DFT results

We ran PBEsol on Li$_{4}$SrAs$_{2}$ in R$\bar{3}$m, rhombohedral and found that its lowest Γ-point phonon frequency excluding acoustic modes (imaginary reported as negative) is 89.24 1/cm, its average high-frequency dielectric constant is 8.590 and its n$_{avg}$ (long-wavelength limit, mean over directions) is 2.931.
When Mn$_{2}$Pt$_{3}$Cu in P4/mmm, tetragonal is calculated with PBEsol, the D$_{calc}$ is 15.39 g/cm^3, the mean nearest-neighbour distance is 2.647 Å, the a is 2.748 Å, the lattice parameter c is 10.84 Å and the mean distance between the platinum site and the 12 closest atoms is 2.685 Å.
When NbZn2 in Immm (on the lattice of NbPd2) is calculated with r2SCAN+rVV10, the electronic DOS in a window of about ±0.2 eV centered on the Fermi energy is 0.921 states/eV per atom and the average band velocity magnitude at E$_{F}$ is 3.175 10⁵ m/s.
When ZnAlAsS in R3m is calculated with r2SCAN, the formation energy is -0.81 eV atom⁻¹.
When NbPd6Ga in P4/mmm (on the lattice of NbNi6Ga) is calculated with WC, the calculated E$_{g}$ is 0.00 eV.
When CuIn$_{2}$AsTe$_{2}$ in I$\bar{4}$m2, tetragonal is calculated with r2SCAN, the a is 4.383 Å, the lattice parameter c is 18.57 Å, the D$_{calc}$ is 5.803 g/cm^3 and the mean nearest-neighbour distance is 2.620 Å.
We ran r2SCAN on hexagonal diamond Si in P6$_{3}$/mmc, hexagonal (ε$_{biax}$ = +3% in the (10$\bar{1}$0) plane, all other strains zero) and found that its calculated E$_{g}$ is 0.44 eV. In the lab, unstrained Si (4-layer polytype, P63/mmc) shows a band gap of 1.2 eV (optical transmission).
We ran HSE06 on SrAlGaB$_{2}$O$_{7}$ in R3, rhombohedral (ε$_{biax}$ = -3% in the (0001) plane) and found that its ε$_{⊥}$ (normal to the (0001) plane) is 2.742 %.